Simulation summary

Task: estimate the DFT-r2SCAN result for Sc2Cu2Ga (space group P4/mbm).
Answer: volume 16.8 Å³/atom

Task: estimate the rev-vdW-DF2 result for NbSn2Te6 (space group C2/m).
Answer: electronic density of states near the Fermi level (within about 0.2 eV) 0.628 states/eV per atom

Q: What does r²SCAN+rVV10 give for SrAsH (space group R3m) ((0001)-plane biaxial strain: -1.5%)?
A: The photon energy at which the absorption coefficient reaches 10 μm⁻¹ is 2.107 eV, the reflectivity R(λ = 589 nm) is 28.55 %, the RI at 589 nm is 3.221, the Im(ñ) at 589 nm is 0.466, the RI at 193 nm is 2.079 and the Im(ñ) at 193 nm is 1.918.

Task: estimate the CHGNet 0.3.0+D3(BJ) (machine-learned potential) result for Fe4Si3Ge3 (space group C222) (+1.5% uniaxial strain along [001]).
Answer: E<sub>strained</sub> − E<sub>unstrained</sub> 1.049 meV per atom and longitudinal stress in uniaxial tension (+) or compression (−) 1.777 GPa

Q: What does DFT-HSE06 give for Hg4STe3 (space group P-43m) (+1.5% biaxial strain in the (001) plane)?
A: The calculated energy gap is 0.00 eV.

Q: What does HSE06@PBE give for InAgTeS (space group I2<sub>1</sub>2<sub>1</sub>2<sub>1</sub>)?
A: The calculated energy gap is 1.05 eV.

Task: estimate the rev-vdW-DF2 result for Hf<sub>3</sub>SSe<sub>5</sub> (space group P31m).
Answer: C13 8.37 GPa, C33 38.64 GPa, C44 11.91 GPa and Poisson's ratio (Hill) 0.209

Task: estimate the r²SCAN+rVV10 result for WO<sub>2</sub> (space group Fm-3m) (remark: doubtful: it includes the strain energy of another functional's geometry).
Answer: enthalpy of formation -1.61 eV/atom
Measurements on WO2 (monoclinic, P21/c) find a formation enthalpy of -590 kJ/mol.

Task: estimate the HSEsol result for cubic perovskite TaKO<sub>3</sub> ((110)-plane biaxial strain: -0.5%).
Answer: calculated minimum direct band gap 4.049 eV
As measured, unstrained TaKO3 (Pm-3m) has a smallest direct gap of 4.15 eV (295 K, spectroscopic ellipsometry).

Task: estimate the M06-SX result for Ge1 Hg1 Mn2 O6 (space group R3).
Answer: calculated energy gap 2.91 eV

Q: What does BEEF-vdW give for TlCuSe<sub>2</sub> (space group P-4m2)?
A: The C44 is 22.01 GPa, the Poisson's ratio (Hill) is 0.334, the longitudinal acoustic velocity (polycrystalline average) is 3.104 km/s, the transverse elastic wave velocity in the polycrystal is 1.550 km/s and the Debye temperature derived from elastic moduli is 171.3 K.

Task: estimate the DFT-r2SCAN result for Rh4NiAgAl6 (space group C2/m).
Answer: mass density 7.606 g/cm3, average nearest-neighbor distance 2.570 Å, lattice parameter a 8.543 Å, unit cell dimension b 5.910 Å, lattice constant c 6.892 Å and lattice parameter β (conventional cell) 111.8 deg

Task: estimate the PBEsol0 result for MgSn<sub>2</sub>Pb<sub>3</sub>S<sub>6</sub> (space group C2/m).
Answer: volume 23.9 Å³/atom

Task: estimate the HSE12 result for Ni<sub>4</sub>Y<sub>2</sub>MgSi<sub>3</sub> (space group P-4m2) ((110)-plane biaxial strain: +1.5%).
Answer: calculated energy gap 0.00 eV

Task: estimate the DFT-PBEsol result for Rh<sub>2</sub>Y<sub>5</sub>O<sub>12</sub> (space group C2/m) (at 8 GPa) (remark: doubtful: the smearing may have much effect on the result).
Answer: net spin moment 0.12 Bohr magnetons per atom

Q: What does DFT-PBEsol give for In<sub>3</sub>Y<sub>3</sub>Se<sub>2</sub>S<sub>4</sub> (space group P1)?
A: The lattice parameter a is 6.840 Å, the unit cell dimension b is 6.840 Å, the lattice constant c is 7.909 Å, the mass density is 4.855 g/cm3 and the average nearest-neighbor distance is 2.825 Å.

Task: estimate the PET-MAD-S 1.6 (machine-learned potential) result for Bi<sub>4</sub>In<sub>2</sub>CuAu (space group P3m1).
Answer: bulk modulus B<sub>0</sub> 60 GPa

Q: What does r²SCAN+rVV10 give for SnCdCu<sub>2</sub>Se<sub>4</sub> (space group C2)?
A: The electronic density of states near the Fermi level (within about 0.4 eV) is 0.444 states/eV per atom.

Q: What does DFT-r2SCAN give for Ti5Mo4 (space group P-3m1) (-2.4% biaxial strain in the (10-10) plane)?
A: The lattice constant c is 7.754 Å, the mass density is 7.316 g/cm3, the average nearest-neighbor distance is 2.480 Å, the shortest bond length from Ti to its first coordination sphere is 2.463 Å, the longest Ti–neighbour distance in the first coordination sphere is 3.278 Å and the out-of-plane strain ε<sub>⊥</sub> for the (10-10) orientation is 2.615 %.

Task: estimate the DFT-r2SCAN result for Hg<sub>4</sub>PbS<sub>5</sub> (space group I-4m2).
Answer: volume 27.9 Å³/atom

Q: What does DFT-PBEsol give for GaSb-I ((001)-plane biaxial strain: -1.6%)?
A: The E<sub>strained</sub> − E<sub>unstrained</sub> is 4.243 meV per atom and the ⟨σ<sub>∥</sub>⟩ (tension positive) is -1.391 GPa.

Q: What does EAM (force field) give for Al<sub>3</sub>Au<sub>7</sub> (space group C2/m) (remark: doubtful: it relaxed to a cell whose proportions differ from the given one's by over 8%)?
A: The lowest zone-centre optic mode frequency (negative when imaginary) is 39.89 cm⁻¹.

Task: estimate the DFT-PBEsol result for CuCPS (space group R3m).
Answer: enthalpy of formation 0.58 eV/atom

Task: estimate the DFT-r2SCAN result for Al3B3Sb4As2 (space group P3m1).
Answer: volume 21.8 Å³/atom